{"formula": "LaRhGa4Si2", "sg": "P4/mmm", "xc": "PET-OMat-S (machine-learned potential)", "E_f [eV per atom]": -0.50}
{"formula": "SrPdAgAs2", "sg": "P4/nmm", "xc": "r2SCAN", "cell length a [Å]": 4.481, "c-axis length [Å]": 10.48, "volumetric mass density [g/cm^3]": 7.128, "average nearest-neighbor distance [Å]": 2.727, "minimum distance between any two atoms [Å]": 2.501}
{"formula": "Hf2TaNbO8", "sg": "Cmm2", "case": "neutral missing oxygen atom (site 3 of 4), calculated in a cell of 24 atoms", "xc": "PBEsol", "average DOS within approximately ±0.4 eV of the Fermi level [states/eV per atom]": 0.358}
{"formula": "CdAs2", "sg": "I4122", "case": "Bi substituting for Cd, 1 in 8", "xc": "AM05", "remark": "doubtful: the moment doesn't fit the electron count, so bands are partly filled on this k-mesh", "net spin magnetic moment per cell [μ_B]": 0.588, "maximum spin magnetic moment on a single atom [μ_B]": 0.201}
{"formula": "InGaAl3As5", "sg": "Cm", "case": "(010) facet, 6.1 Å thin film", "xc": "HSE06", "computed minimum vertical band gap [eV]": 1.316}
{"formula": "Mo3VSe3Te5", "sg": "P3m1", "case": "chromium replacing molybdenum (site 2 of 3), site fraction 1/9", "xc": "r2SCAN+rVV10", "remark": "doubtful", "average DOS within approximately ±0.4 eV of the Fermi level [states/eV per atom]": 0.171, "spin polarization ratio near the Fermi energy [%]": 29.33, "net spin magnetic moment per cell [μ_B]": 2.944, "maximum spin magnetic moment on a single atom [μ_B]": 2.332}
{"formula": "LaRhSiN", "sg": "P4/nmm", "case": "(100) facet, 4.0 Å thin film", "xc": "PBEsol", "work function φ [eV]": 3.23}
{"formula": "nickel aluminate", "sg": "I4_1/amd", "xc": "PBEsol+DMFT", "maximum PM-phase persistent d-shell moment [μ_B]": 1.934, "maximum instantaneous local moment of a d shell [μ_B]": 1.954}
{"formula": "Fe3Al2Si3", "sg": "P-1", "case": "tantalum replacing aluminum (13-fold site), site fraction 1/8", "xc": "MACE-MPA-0 (machine-learned potential)", "substitution energy [eV]": 1.15}
{"formula": "Ga2Al3Sb5", "sg": "I-4m2", "case": "neutral Sb interstitial, 30-atom cell", "xc": "PBEsol", "computed max. energy gap near EF [eV]": 0.261, "computed energy of the lowest unoccupied state relative to the highest occupied state [eV]": 0.000}
{"formula": "MgAg2GeO4", "sg": "I-4", "case": "(100) facet, 5.0 Å thin film", "xc": "HSE06", "remark": "doubtful: it includes the strain energy of another functional's geometry", "γ_surf [J m-2]": 0.82}
{"formula": "Bi3InSe6", "sg": "Cmc2_1", "case": "tin replacing indium, site fraction 1/4", "experimental value": "Bi1.5In0.5Se3 (alloy, R-3m): band gap 0.6 eV (film, optical)", "xc": "PBEsol", "computed max. energy gap near EF [eV]": 0.746, "computed energy of the lowest unoccupied state relative to the highest occupied state [eV]": 0.000}
{"formula": "Mg3Pt2PdGa3", "sg": "P31m", "xc": "PBEsol", "average DOS within approximately ±0.4 eV of the Fermi level [states/eV per atom]": 0.328}
{"formula": "Bi2In3SbTe9", "sg": "Cm", "case": "2D sheet, thickness 1 layer", "xc": "r2SCAN+D3(BJ)", "remark": "doubtful", "electron affinity (EA) [eV]": 4.97}
{"formula": "Sr2HfTe4", "sg": "Pbam", "xc": "r2SCAN", "cell volume per atom [Å^3/atom]": 35.3}
{"formula": "TaNiB", "sg": "Cmcm", "case": "(001) facet, 9.1 Å thin film", "xc": "r2SCAN", "work function φ [eV]": 4.42}